[hybrid DFT (HSE06)] MgAlSiBAs4 (#82): computed min. direct gap = 1.45 eV
[phonons alone in PBEsol, with the spins held in order, at 300 K] ScFeRh2 intermetallic (#123): phonon contribution to the electrical resistivity at 300 K = 26.02 μΩ cm, phonon-limited electron MFP at 300 K = 7.7 nm
[DFT (r2SCAN)] titanium tantalum germanide TiTa4Ge3 (#140): formation enthalpy = -0.52 eV/atom
[DFT (r2SCAN)] Sc6HfZr6TaN16 (R-3m): hyperbolic bandwidth = 0.00 eV, CIELAB chroma = 21, CIE 1976 lightness (L*) = 48, color coordinate a* = -1, b* (yellowness/blueness) = -20, smallest principal value of ħω_p = 3.75 eV
[G0W0 from r2SCAN] ruthenium tungsten telluride RuW2Te4 (#2), start: r²SCAN, carriers: electrons: G0W0 electron effective mass along the lightest direction = 0.56 m0, me* (G0W0, heaviest direction) = 2.91 m0, assured conduction-band density of states effective mass in the G0W0 approximation = 1.47 m0, electron Fermi-surface complexity factor from one-shot GW = 2.2, assured electron complexity factor (G0W0) = 2.2
[derived from displacements and Berry phases for the dielectric response (r2SCAN+U)] MnV2O6 (Pbcn): mean polar phonon frequency = 250 1/cm
[r2SCAN+rVV10] RbCuSe4 (P212121): formation enthalpy = -0.49 eV/atom
[r2SCAN+rVV10] Mg2PdAgGeSb (R3m): average volume per atom = 20.2 Å³/atom
[r2SCAN+D4] lutetium iridium telluride LuIr3Te2 (#164): formation enthalpy = -0.01 eV/atom
[r2SCAN+D4] Sb5Te4 (#164): crystal density = 6.59 g/cm³, E_compound − E_competing phases = 64 meV atom⁻¹, N(EF) = 0.43 per eV per atom
[r2SCAN+rVV10] MgAs2Te4 (#166): crystal density = 5.82 g/cm³, E_compound − E_competing phases = 55 meV atom⁻¹, crystal binding energy relative to isolated atoms = 2.82 eV/atom
[rev-vdW-DF2] ferruccite (NaBF4) (Cmcm): crystal density = 2.53 g/cm³, E_compound − E_competing phases = -180 meV atom⁻¹; vs observed: density = 2.47 g/cm³ (orthorhombic, 293 K)
[DFT-PBEsol] YPd3O4 (Pm-3n), (221) surface: E_surf = 1.20 J/m2
[DFT (r2SCAN)] yttrium platinum oxide Y8Pt8O27 (#8): computed band gap = 1.26 eV
[r2SCANh] strontium niobium oxynitride (#46): computed band gap = 1.40 eV; vs observed: SrNbO2N (phase not stated): band gap = 1.8 eV
[DFT (r2SCAN)] La3BeTiTe3S4 (#173): crystal density = 5.26 g/cm³, E_compound − E_competing phases = 101 meV atom⁻¹, crystal binding energy relative to isolated atoms = 5.01 eV/atom
[hybrid DFT (HSE06)] lithium beryllium indium telluride LiBe2InTe4 (#121): computed band gap = 2.07 eV
[Boltzmann equation in r2SCAN] InSiAsO6 (P2/m), temperature: 300: isotropic average of the lattice thermal conductivity tensor at 300 K (Boltzmann transport, r2SCAN meta-GGA) = 19.55 W/mK, r2SCAN phonon thermal conductivity κph in the direction of poorest heat conduction at 300 K = 17.5 W/mK, r2SCAN Boltzmann-transport lattice thermal conductivity anisotropy (highest/lowest direction) at 300 K = 1.24, r2SCAN Boltzmann-equation mean phonon linewidth relative to frequency at 300 K = 0.76 %, relative coherence contribution to the lattice thermal conductivity at 300 K (BTE, r2SCAN) = 1.96 %
[r2SCAN+rVV10] TiV2 intermetallic (#164), (01-11) surface: E_surf = 2.35 J/m2
[r2SCAN+rVV10] Li7PbBi7ZnCl32 (#81): formation enthalpy = -1.49 eV/atom
[DFT (r2SCAN)] Ca7YPd8 (Pm-3m), (110) surface: E_surf = 0.82 J/m2
[Boltzmann equation in PET-MAD, on a structure that the potential relaxed and DFT didn't] Ti2Nb3Ir4AuGe5 (#119), temperature: 300: relative weight of the Wigner coherence term in κ_lat at 300 K (BTE with an ML interatomic potential) = 1.09 %, 4-phonon scattering normalised by total scattering for heat-transporting modes at 300 K (phonon Boltzmann equation, MLFF) = 3.4 %, thermal-conductivity-weighted median phonon mean free path at 300 K from the BTE with a machine-learning interatomic potential = 67.1 nm, phonon thermal conductivity along a at 300 K from the BTE with MLIP force constants = 15.79 W/mK, phononic thermal conductivity κph parallel to the crystallographic b axis at 300 K from the BTE with a machine learning potential (MLP) = 15.79 W/mK, phonon thermal conductivity along the c axis at 300 K from the BTE with an ML potential = 9.74 W/mK
[r2SCAN+rVV10] potassium aluminum antimonide KAlSb4 (#62): shear elastic modulus = 18 GPa, E-modulus = 44 GPa
[DFT (r2SCAN)] BaSbO3 (#148): total magnetic moment per atom = 0.00 Bohr magnetons per atom
[DFT (r2SCAN)] CuSeF (#2): total magnetic moment per atom = 0.00 Bohr magnetons per atom
[hybrid DFT (HSE06)] gallium aluminum oxide GaAlO3 (#62), temperature: 300: κL along the highest-κL direction (BTE, HSE06, 300 K) = 33.67 W/mK, average isotopically pure lattice thermal conductivity at 300 K (BTE, HSE06) = 23.56 W/mK, fraction of the scattering of heat-carrying phonons arising from four-phonon (4ph) processes in an HSE06 Boltzmann transport calculation at 300 K = 2.9 %, phonon mean-free-path at a normalised accumulated thermal conductivity of 0.5 at 300 K (Peierls–Boltzmann equation, HSE06) = 63.6 nm, lattice thermal conductivity along the a axis at 300 K from the Boltzmann transport equation with HSE06 = 20.22 W/mK, κ_lat along the b axis at 300 K from the phonon Boltzmann equation in HSE06 = 33.67 W/mK
[AMSET without the carriers' screening of phonons (r2SCAN's bands fitted to HSE06's, with spin-orbit coupling)] InSbTe (#62), temperature: 600, bands: hse06, carriers: electrons, doping: 19: fraction of electron scattering due to polar phonons in the pure crystal at 600 K = 78 %, electron POP scattering rate at 600 K (undoped crystal) = 47.0 per ps, electron conductivity σn at 600 K (10¹⁹ electrons/cm³, AMSET) = 99 S/cm, n-type Seebeck coefficient S (10¹⁹ cm⁻³, 600 K, AMSET) = -370 μV K⁻¹
[hybrid DFT (HSE06)] titanium tin oxide TiSn2O4 (#135): computed band gap = 2.05 eV; vs observed: optical gap = 1.5 eV (roughly, the onset of the photovoltage, at an unstated temperature, by surface photovoltage spectroscopy, on a powder)
[DFT (r2SCAN)] Ga13O6Se9 (C2): computed min. direct gap = 1.54 eV
[strained cells' stresses (r2SCAN+rVV10)] Hg2Cd2ZnTe5 (I-4m2): longitudinal (P-wave) modulus fed into AMSET = 65 GPa
[hybrid DFT (HSE06)] BaY2Si2O8 (#143): computed band gap = 4.66 eV
[DFT (r2SCAN)] Tc7H (R-3): shear elastic modulus = 156 GPa, E-modulus = 401 GPa